formula, symmetry, case, functional, remark, result, measured
molybdenum ditelluride, "P2₁/m, No. 11", -, PBE+D3(BJ), -, unit cell dimension a 6.336 Å; unit-cell edge length b 3.468 Å; cell length c 13.28 Å; density 8.016 g/cm3; ⟨dNN⟩ 2.729 Å; lattice parameter β (conventional cell) 94.19 degrees, "a = 6.339, b = 3.466, c = 13.844 Å (1T' monoclinic, X-ray diffraction, on the paper's own axes), density 7.67 g/cm³ (β, monoclinic)"
MoOSe, "P2₁3, No. 198", -, PBE+D2, "doubtful: the average over energy may be far from the value at the Fermi level itself, and can even change the other way", D(E) averaged from about 0.4 eV below to about 0.4 eV above EF 0.865 states/eV per atom, -
YSc5N6, C2/m, -, DFT (PBE), -, enthalpy of formation -1.8 eV/atom, -
K₄IBr₂Cl, "I4/mmm, No. 139", -, DFT (PBEsol), -, V/N 32 Å³ per atom, -
Sr3CaHg2Sn2, P-4m2, -, PET-MAD-S 1.6 (machine-learned potential), -, Voigt–Reuss–Hill shear modulus 30.96 GPa; E_Hill 73.60 GPa; highest zone-center phonon frequency of the computed cell 173.7 cm⁻¹; mixing energy relative to Sr₂HgSn and Ca₂HgSn in the Fm3̄m structure 7.916 meV/atom; ν_VRH 0.189; longitudinal wave velocity of the polycrystalline aggregate 3.575 km/s, -
zinc-blende GaN, F-43m, "(110) surface, 6.4 Å film", DFT-LDA, doubtful: it includes the strain energy of another functional's geometry, specific surface energy 2.1 J/m^2, -
silicon carbide, "Imm2, No. 44", "substitutional aluminum on the silicon site (Al_{Si}), 1-in-16 doping, with -3% equibiaxial strain parallel to (110)", PET-OMat-S+D3(BJ) (machine-learned potential), -, substitutional energy 1.8 eV, -
Hf₂Zr₃SiCN₃, "Imm2, No. 44", -, vdW-DF-C09, -, D(E) averaged from about 0.4 eV below to about 0.4 eV above EF 0.305 states/eV per atom, -
zinc-blende cadmium selenide(110) surface, -, 13.2-Å-thick slab, HSE06@PBE, -, calculated direct band gap 1.807 eV, "bulk CdSe (sphalerite, F-43m): band gap 1.7 eV (300 K, direct)"
InGaPSb, "Pmc2₁, No. 26", -, r2SCAN meta-GGA, -, enthalpy of formation -0.3 eV/atom, -
cesium peroxide, "Immm, No. 71", -, MACE-MPA-0 (machine-learned potential), -, V/N 28 Å³ per atom, volume 26.11 Å³/atom (diffraction)
titanium orthosilicate, "F4̄3m, No. 216", "substitutional fluorine on the oxygen site (F_{O}), doped with 25% fluorine", MS2, -, net spin magnetisation per cell 1 Bohr magnetons; highest spin moment of any atom 0.824 Bohr magnetons, -
ZrP2, Pnma, "neutral Zr interstitial, 24-atom cell", DFT (PBEsol), -, maximum atomic displacement in the host lattice 0.541 Å, -
cubic strontium fluoride, -, -, PW91, doubtful: it includes the strain energy of another functional's geometry, enthalpy of formation -4.0 eV/atom, formation enthalpy -1215 kJ/mol (298 K)
Tl₃AsSe₂S, "Cm, No. 8", -, DFT (PBE), -, hole effective mass mh* harmonically averaged over directions 0.461 m_0; highest zone-center phonon frequency of the computed cell 325.9 cm⁻¹; mixing energy relative to Tl₃AsS₃ and Tl₃AsSe₃ in the R3m structure 0.458 meV/atom, -
Al-Cu compound AlCu, "P6̄m2, No. 187", "(112̄0)-oriented surface, 5.5-Å-thick slab", DFT (PBE), doubtful, D(E) averaged from about 0.2 eV below to about 0.2 eV above EF 0.480 states/eV per atom, -
Sr-Hg compound Sr₃Hg₂, "P4/mbm, No. 127", "(100)-oriented surface, 13.7-Å-thick slab", revPBE, -, electron work function 2.7 eV, -
GaAl5Sb5As, Pmm2, -, DFT (PBE), -, enthalpy of formation -0.2 eV/atom, -
Ni-Zn-Sn compound NiZnSn₈, "C222, No. 21", "(100)-oriented surface, 6.5-Å-thick slab", DFT (PBE), -, calculated energy gap 0.0 eV, -
ordered Mg₀.₅Zn₀.₅O, "P3m1, No. 156", "substitutional phosphorus on the oxygen site (P_{O}) (next to 3 Mg and 1 Zn), 1 out of 18", DFT (PBE), -, net spin magnetisation per cell 1 Bohr magnetons; highest spin moment of any atom 0.301 Bohr magnetons, -
NiAs-type nickel(II) telluride, -, "neutral vacant nickel site (Va_{Ni}), 32-atom supercell at +0.5% equibiaxial strain parallel to (0001), Te-rich growth conditions", DFT (PBEsol), -, energy of formation -0.3 eV, -
lithium metasilicate, "Cmc2₁, No. 36", "neutral vacant lithium site (Va_{Li}), 48-atom supercell, elemental reference states", SevenNet-0 (machine-learned potential), -, energy of formation 4.7 eV, -
SnSi₂ (tin silicide), "P3̄m1, No. 164", "substitutional phosphorus on the silicon site (P_{Si}) (next to 1 Si and 3 Sn), 1 out of 16", PET-MAD-S 1.6 (machine-learned potential), -, substitutional energy -0.2 eV, -
marcasite iron disulfide(001) surface, "Pnnm, No. 58", 5.1-Å-thick slab, DFT (PBE), doubtful, calculated energy gap 0.0 eV, -